DFT results

formula & symmetry & system & measured & theory & remark & calculated min. direct gap [eV] \\
\hline
SrGa2S4 & Fddd & on the r2SCAN structure & - & HSE & - & 4.01 \\
chalcopyrite LiGaTe2 & I-42d & on the r2SCAN+rVV10 structure & band gap = 2.31 eV (chalcopyrite) & G0W0 from r2SCAN & - & 3.04 \\
tetragonal Ba$_2$Cu$_3$O$_4$Cl$_2$ & I4/mmm & - & - & r2SCANh & - & 2.39 \\
sphalerite-type cadmium selenide & - & - & band gap = 1.7 eV (sphalerite, 300 K, direct) & r²SCAN & - & 1.04 \\
B2 thallium chloride & - & - & smallest direct gap = 3.41 eV (CsCl structure, 4.2 K, X6+ to X6-) & AM05 & - & 2.01 \\
NbI5 & P-1 & on the r2SCAN+rVV10 structure & - & HISS & - & 1.65 \\
In(OH)3 & R-3 & on the r2SCAN structure & In(OH)3 (cubic, Im-3): band gap = 4.99 eV (powder, UV-vis diffuse reflectance) & HISS & - & 5.78 \\
monoclinic NbS$_2$Cl$_2$ & C2/m & - & - & PBE0 & it relaxed far from the starting structure & 3.42 \\
GaAs (gallium arsenide) & - & at the r²SCAN equilibrium geometry & band gap = 1.4 eV (300 K) & LC-ωPBE & - & 5.59 \\
phenakite (beryllium silicate) & - & - & band gap = 8.5 eV (single crystal, 300 K, estimate from VUV reflection and luminescence excitation spectra) & HSE06+D3 & - & 8.07 \\
beta-gallium(II) sulfide & - & - & smallest direct gap = 2.79 eV (powder, diffuse reflectance) & revPBE+D3 & - & 1.70 \\
tetragonal CdSiP$_2$ (cadmium silicon phosphide) & I-42d & at the r²SCAN equilibrium geometry & smallest direct gap = 2.65 eV (chalcopyrite, 293 K, thermoreflectance) & PBE0 & - & 2.66 \\